Calculated properties

Measurements on LaCo2As2 (I4/mmm) find a volume of 17.21 Å³/atom (298 K, diffraction). When LaCo2As2 [I4/mmm] is calculated with PBEsol, the average volume per atom is 17 Å³/atom.
We ran PBEsol on Zr6PdSe2 [P-62m] and found that its average volume per atom is 19 Å³/atom.
When IrCo6Ni5 [Cmmm] is calculated with PBEsol, the average volume per atom is 11 Å³/atom.
We ran MACE-MPA-0 (machine-learned potential) on La2Pd2AlInGa4 [Pmm2] and found that its average volume per atom is 21 Å³/atom.
In experiments on Ti3Au (Pm-3m), the volume is 17.83 Å³/atom (diffraction). When α-Ti3Au [Pm-3m] is calculated with r2SCAN, the average volume per atom is 17 Å³/atom.
When Hf2Ta3N4 [P-3m1] is calculated with r2SCAN-L, the average volume per atom is 12 Å³/atom.
We ran PBEsol on Tl2WBr6 [Fm-3m] and found that its average volume per atom is 29 Å³/atom.
When NaGaW2O8 [P-3m1] is calculated with PBEsol, the average volume per atom is 15 Å³/atom.